Calculated properties

In3Al2Sb5 (I-4m2) | DD-r2SCANH | calculated largest energy gap near the Fermi level 1.000 eV | calculated E_LUMO − E_HOMO 1.000 eV
InGa3Al4As8 (C2), neutral Al-on-Ga antisite (site 1 of 2), 32-atom cell | evGW@r2SCAN | calculated largest energy gap near the Fermi level 1.628 eV | calculated E_LUMO − E_HOMO 1.628 eV
MgV2HfO6 (R3), Sb substituting for Hf, 1 in 4 | PBEsol (remark: doubtful: the cell isn't fully relaxed) | calculated largest energy gap near the Fermi level 0.217 eV | calculated E_LUMO − E_HOMO 0.000 eV
MgZn5S3Se3 (Cm, #8), Au_Zn (site 4 of 5), 1 out of 15 | HSE06 | calculated largest energy gap near the Fermi level 2.063 eV | calculated E_LUMO − E_HOMO 0.000 eV
InGa7Se5S3 (P1, #1) | HSE06+D3(BJ) | calculated largest energy gap near the Fermi level 1.994 eV | calculated E_LUMO − E_HOMO 1.994 eV
B3 beryllium selenide | HSE06 | calculated largest energy gap near the Fermi level 3.587 eV | calculated E_LUMO − E_HOMO 3.587 eV; vs measured: band gap 4.3 eV (adamantine, 300 K)
silver tricyanomethanide (Ima2, #46), Cl_N (site 2 of 2), 1 out of 12 | HISS | calculated largest energy gap near the Fermi level 3.585 eV | calculated E_LUMO − E_HOMO 3.585 eV
Al7As3Sb4 (R3m, #160) | mTASK | calculated largest energy gap near the Fermi level 1.809 eV | calculated E_LUMO − E_HOMO 1.809 eV
MgTiNi2Sb2 (I-42d, #122), Te_Sb, dopant: Te, 6.25% | HSE06 | calculated largest energy gap near the Fermi level 0.410 eV | calculated E_LUMO − E_HOMO 0.000 eV; vs measured: undoped MgTiNi2Sb2 (alloy, F-43m): band gap 0.22 eV (thermal activation of electrical conductivity)
MgCoCrS4 (Imma, #74), Al_Cr, 1 out of 4 | HSE06 | calculated largest energy gap near the Fermi level 1.839 eV | calculated E_LUMO − E_HOMO 1.839 eV | total magnetic moment per cell 9 μ_B | maximum local spin moment 3.027 μ_B
CdZn3S2Te2 (Cm) | HSE06 | calculated largest energy gap near the Fermi level 0.948 eV | calculated E_LUMO − E_HOMO 0.948 eV
sodalite-type Mg4P6N12S | AK13 | calculated largest energy gap near the Fermi level 6.457 eV | calculated E_LUMO − E_HOMO 6.457 eV
Ge9Si5 (Cm) | HSE06 | calculated largest energy gap near the Fermi level 1.018 eV | calculated E_LUMO − E_HOMO 1.018 eV
magnesium aluminate spinel (Fd-3m, #227), Pt_Mg, 1 out of 8 | HSE06 (remark: doubtful) | calculated largest energy gap near the Fermi level 2.022 eV
K2NaLiTe2 (P-4m2, #115) | r2SCAN+D3(BJ)-ATM | calculated largest energy gap near the Fermi level 2.928 eV | calculated E_LUMO − E_HOMO 2.928 eV
cubic yttria (Ia-3, #206), Pd_Y (site 1 of 2), 1 out of 16 | DSH (remark: doubtful) | calculated largest energy gap near the Fermi level 4.259 eV; vs measured: undoped Y2O3 (Ia-3): band gap 5.7 eV
Zn2CdTe3 (Cmc2_1, #36), In_Zn, dopant: In, 8.33% | r2SCAN | calculated largest energy gap near the Fermi level 1.326 eV | calculated E_LUMO − E_HOMO 0.000 eV
CdZnS2 (Cm), Hg substituting for Cd (site 1 of 2), 1 in 8 | r2SCANh | calculated largest energy gap near the Fermi level 2.388 eV | calculated E_LUMO − E_HOMO 2.388 eV
HfZr2TiS8 (P1, #1), Se_S (site 8 of 8), 1 out of 16 | HSE06+D3(BJ) (remark: doubtful: the cell isn't fully relaxed) | calculated largest energy gap near the Fermi level 0.940 eV | calculated E_LUMO − E_HOMO 0.940 eV
fergusonite YNbO4 (C2/c), Hf substituting for Nb, 1 in 4 | M06-SX | calculated largest energy gap near the Fermi level 4.731 eV | calculated E_LUMO − E_HOMO 0.534 eV | total magnetic moment per cell 1 μ_B | maximum local spin moment 0.337 μ_B; vs measured: undoped YNbO4 (monoclinic fergusonite, C2/c): band gap 4.55 eV (powder, UV-vis diffuse reflectance)
zincblende magnesium telluride | B1WC | calculated largest energy gap near the Fermi level 3.377 eV | calculated E_LUMO − E_HOMO 3.377 eV; vs measured: band gap 3.5 eV (quoted in the Experimental column of Table 1)
Cs3CoCl5 (I4/mcm) | HSE06 | calculated largest energy gap near the Fermi level 4.692 eV | calculated E_LUMO − E_HOMO 4.692 eV | maximum local spin moment 2.646 μ_B; vs measured: ordered moment 3.2 μB (tetragonal, for Co, neutron diffraction)
Pb2CdSe2Te (P-3m1, #164), neutral V_Cd, 24 atoms per supercell | HSE06 | calculated largest energy gap near the Fermi level 0.766 eV | calculated E_LUMO − E_HOMO 0.000 eV
Mg3Zn5S5Se3 (P3m1, #156), As_Se (site 3 of 3), 1 out of 12 | r2SCAN (remark: doubtful: the moment doesn't fit the electron count, so bands are partly filled on this k-mesh) | calculated largest energy gap near the Fermi level 1.664 eV | calculated E_LUMO − E_HOMO 0.000 eV
clinopyroxene NaInGe2O6, neutral F_i, 40 atoms per supercell | r2SCAN (remark: doubtful) | calculated largest energy gap near the Fermi level 1.758 eV
SrIn2N2 (P6_3/mmc, #194), neutral V_In, 40 atoms per supercell | HSE06 | calculated largest energy gap near the Fermi level 0.243 eV | calculated E_LUMO − E_HOMO 0.000 eV | total magnetic moment per cell 1 μ_B | maximum local spin moment 0.274 μ_B
Sn3Ge2Se10 (P-1, #2), neutral Ge_Sn (site 2 of 2), 30 atoms per supercell | HSE06+D3(BJ) | calculated largest energy gap near the Fermi level 0.782 eV | calculated E_LUMO − E_HOMO 0.782 eV
Pb2ZrTiO6 (R3m), Sb substituting for Pb (site 2 of 2), 1 in 8 | HSE06 | calculated largest energy gap near the Fermi level 3.551 eV | calculated E_LUMO − E_HOMO 0.000 eV | total magnetic moment per cell 1 μ_B | maximum local spin moment 0.201 μ_B
MgO2 (Pa-3), Ag substituting for Mg, 1 in 16 | sX-LDA | calculated largest energy gap near the Fermi level 3.929 eV | calculated E_LUMO − E_HOMO 1.151 eV | total magnetic moment per cell 1 μ_B | maximum local spin moment 0.429 μ_B; vs measured: MgO2 (Pa-3): optical gap 4.41 eV (nanostructure, UV-Vis absorption)
AgZn2AlTe4 (I-42m, #121), In_Al, 1 out of 4 | GW (G0W0@r2SCAN) | calculated largest energy gap near the Fermi level 1.880 eV | calculated E_LUMO − E_HOMO 1.880 eV
Cd6Zn2SSe7 (P3m1, #156), neutral V_Cd (site 4 of 6), 48 atoms per supercell | HSE06 | calculated largest energy gap near the Fermi level 1.139 eV | calculated E_LUMO − E_HOMO 0.000 eV | maximum local spin moment 0.078 μ_B
Cs2Li3GaO4 (Ibam, #72), Na_Li (site 2 of 2), 1 out of 12 | evGW0@r2SCAN | calculated largest energy gap near the Fermi level 6.322 eV | calculated E_LUMO − E_HOMO 6.322 eV